Crystal  Symmetry  Functional  Remark  Result  experiment
Ac2 Cu2 O5  Cmcm  r2SCAN  -  formation energy -2.35 eV per atom  -
Fe2 Mg1 S4  R3m  r2SCAN  -  computed minimum direct band gap 0.09 eV  -
Ca2 Co4 Ga1 Si3  P4mm  r2SCAN  -  modulus of rigidity (G) 74 GPa; elastic modulus 182 GPa  -
Mn3 O11 Sr6  Immm  r²SCAN+U  -  computed bandgap energy 1.49 eV  -
Rb2PtS2  Immm  HSEsol  -  computed bandgap energy 2.37 eV  -
Cd1 Cs1 Cu3 F12  R-3m  r2SCAN  -  crystal density 3.97 g/cc; decomposition energy ΔEd (compound minus competing phases) -5 meV atom⁻¹; energy of cohesion 3.42 eV per atom  -
rutile-type OsO2  -  r2SCAN  -  average volume per atom 10.6 Å^3/atom  volume 10.75 Å³/atom (diffraction)
Cr1 Li2 Mn3 O8  C2/m  r2SCAN  -  crystal density 4.32 g/cc; decomposition energy ΔEd (compound minus competing phases) -1 meV atom⁻¹; energy of cohesion 5.02 eV per atom  -
Bi1 Br3 Cs4  C2/m  HSE06+D3  -  average volume per atom 40.6 Å^3/atom  -
Ba3WB2O9  Cm  r2SCAN  -  average volume per atom 15.1 Å^3/atom  -
Cl6 K1 Mn1 Tl1  R3  r²SCAN+U  -  magnetic moment 0.00 μB/atom  -
H3 Pa1 Ru1  Cmcm  r2SCAN  -  maximum atomic magnetic moment μ_max 0.50 μB; Js 0.18 T; modulus of the electron spin polarization P(EF) 35 %; E(lowest non-FM order) − E(FM) 11 meV per magnetic atom  -
CaCdO2  Pmmn  HSE06  -  computed bandgap energy 3.02 eV  Cd0.5Ca0.5O (alloy, Fm-3m): optical gap 2.83 eV
Na4IrO4  I4/m  r²SCAN+rVV10  -  average volume per atom 12.9 Å^3/atom  -
Li4Pt5O12  C2/c  r2SCAN  -  average volume per atom 11.2 Å^3/atom  -
Nb3Cl8  P3m1  r²SCAN+rVV10  -  average volume per atom 22.2 Å^3/atom  -
S2 Sn1 Sr1  Pc  vdW-DF-cx  -  crystal density 4.30 g/cc  -
Cu1 Rb2 S4 Ta1  C2  r²SCAN+rVV10  -  average volume per atom 27.4 Å^3/atom  Cu1 Rb2 S4 Ta1 (Fddd): volume 28.19 Å³/atom (diffraction)
Fe2 N3 Sr1  Cmc21  r2SCAN  -  average volume per atom 13.1 Å^3/atom  -
Ag3 O8 V3  P-3  PBE  -  computed bandgap energy 0.00 eV  -
LiSrF3  Pnma  r²SCAN+rVV10  -  formation energy -3.83 eV per atom  -
O4 Sr1 Y2  Cmcm  r2SCAN  -  magnetic moment 0.00 μB/atom  -
Co3 Y1  Cmcm  r2SCAN  the magnetic order is undecided  magnetic moment 1.11 μB/atom  Co3 Y1 (R-3m): saturation moment per atom 0.3125 μB (polycrystal, 4.2 K, magnetisation isotherms to 10 T)
UOs3B2  P6/mmm  PBE  -  crystal density 17.32 g/cc; decomposition energy ΔEd (compound minus competing phases) -10 meV atom⁻¹; energy of cohesion 7.66 eV per atom; total density of states (TDOS) at EF 0.67 per eV per atom  -